Computed values

[HSE06+D3(BJ)] SO2 [P212121], at 8 GPa (remark: without LO-TO splitting): maximum zone-center phonon frequency (no LO-TO splitting) = 1373 1/cm [observed: SO2 (Aea2) at ambient pressure: highest zone-centre phonon = 1322 cm⁻¹ (infrared absorption)]
[HISS] Be5Ti [P6/mmm]: C33 = 318.3 GPa, C44 = 188.1 GPa, VRH Poisson's ratio = 0.112, speed of sound (longitudinal, polycrystalline) = 10.82 km/s, polycrystalline shear wave velocity = 7.150 km/s, elastic-constant Debye temperature TD = 1110 K
[PBEsol] CdZn3S4 [Amm2], +1.6% biaxial strain in the (001) plane, other dimensions held: softest optical mode frequency at q = 0 (negative if unstable) = 53.67 1/cm, average high-frequency dielectric constant = 6.228, n_avg (long-wavelength limit, mean over directions) = 2.496
[PBEsol] Al4CN2O [I-42m]: volume = 10.9 Å³/atom
[mBEEF] K4Rb2Au4BrCl [I-4m2]: harmonic mean of the directional hole effective masses = 0.357 m₀, ΔH_mix relative to Rb6Au4BrCl (I4/mmm) and K6Au4BrCl (I4/mmm) = 2.753 meV/atom
[MACE-MPA-0 (machine-learned potential)] NbVFe [Imma]: bulk modulus B = 176 GPa
[r2SCAN] Ba2CuO2F2 [I4/mmm], +5.4% shear strain between [110] and [001]: DOS near EF (about ±0.2 eV) = 0.105 states/eV per atom, strain energy Es = 3.781 meV/atom, shear stress = 1.405 GPa
[HISS] CaNiGeSi2 [I4mm]: softest optical mode frequency at q = 0 (negative if unstable) = 100.8 1/cm